We ran HSE03 on Cr₃SnO₈ (space group C2/m) (at p = 9 GPa) and found that its highest spin magnetic moment among all atomic sites is 2.169 μB.
When RbBaCrO₃ (space group Cmce) is calculated with r2SCAN meta-GGA, the highest spin magnetic moment among all atomic sites is 2.830 μB.
When CsNiCl₃ (cesium nickel chloride) (space group P6₃/mmc) is calculated with r2SCANh, the highest spin magnetic moment among all atomic sites is 1.635 μB. Measurements on it find an ordered moment of 1.1 μB (for Ni, neutron diffraction).
When SrMnF₄ (space group I4/mcm) is calculated with PBEsol+U, the highest spin magnetic moment among all atomic sites is 4.727 μB.